crystal, symmetry, system, theory, remark, mean atomic volume [Å3/atom], measured
cubic Ir7Hg, #225, -0.5% biaxial strain in the (111) plane, r²SCAN, -, 15, -
tetragonal Cs2TaOCl5, #107, -, LDA, -, 26, -
Pb3MgS4, P4/mmm, +3% biaxial strain in the (001) plane, PBEsol, -, 25, -
hexagonal Ba5As3, #193, +3% biaxial strain in the (0001) plane, MACE-MPA-0 (machine-learned potential), -, 39, -
cubic Ag7Pb, #225, -, PET-OMat-S (machine-learned potential), -, 19, -
monoclinic POF, #4, -, LDA, -, 14, -
MoCuO4, Cmmm, -, HSE06, -, 12, MoCuO4 (P-1): volume = 11.13 Å³/atom (diffraction)
Hg3Zn4Te7, R3m, R3m order with 29% unlike pairs, PBEsol, -, 31, -
Nb2GaC MAX phase, #194, -, PET-OMAD-S (machine-learned potential), -, 14, -
trigonal AgAuNiSn, #156, at 10 GPa, HSEsol, -, 16, -
monoclinic Ti2V2Si2C, #8, at 6 GPa, PET-OMAD-S (machine-learned potential), -, 12, -
orthorhombic KNaTa2O6, #38, +3% biaxial strain in the (100) plane, PBEsol, -, 13, -
Be5Fe, F-43m, +1.5% uniaxial strain along [001], PBEsol, -, 8, -
orthorhombic ordered MgS0.2Se0.8, #71, -, r²SCAN, -, 20, -
tetragonal NdIrSb, #109, at 3 GPa, PET-OMat-S (machine-learned potential), -, 24, -
cubic LaB6, #221, -, HSE06, -, 10, volume = 10.26 Å³/atom (diffraction)
Cd2Hg3S2Te3, Imm2, at 3 GPa, PBEsol, -, 23, -
hexagonal Zr5Ge, #189, -, r2SCAN+rVV10, -, 21, -
BC8 Si, -, -, HSE06, -, 18, volume = 18.26 Å³/atom (diffraction)
C4H20B4Cl2N2O6, P-1, at 2 GPa, MACE-MPA-0+D3(BJ) (machine-learned potential), -, 9, -
Hf5Mo4, P-3m1, -, HISS, -, 19, -
orthorhombic CuSbTe2, #38, -, PBEsol, -, 24, -
trigonal NaPbLaBr6, #143, -, PBEsol, -, 28, -
orthorhombic Mn3Cu, #59, -0.75% uniaxial strain along [001], PBEsol, doubtful, 11, -
tetragonal Sr4Ir4Ga2SiGe, #107, +1.2% uniaxial strain along [100], r²SCAN, -, 23, -
orthorhombic In3PAs2, #44, +1.6% biaxial strain in the (001) plane, PET-OMAD-S+D3(BJ) (machine-learned potential), -, 27, -
rhombohedral Hf5C4O, #166, -2% uniaxial strain along [11-20], PET-MAD-S 1.6 (machine-learned potential), -, 12, -
rhombohedral SrTl2Se2O8, #166, -, HSE06, -, 17, -
Pd2NiSi4, C2/m, -, r²SCAN, -, 15, -
trigonal CoTeBr, #156, -, LDA, -, 22, -
trigonal Nb2Cr3Mo4, #164, -, MACE-MPA-0 (machine-learned potential), -, 15, -
monoclinic Ga3Al3Sb2PAs3, #8, -1.5% uniaxial strain along [100], PBEsol, -, 24, -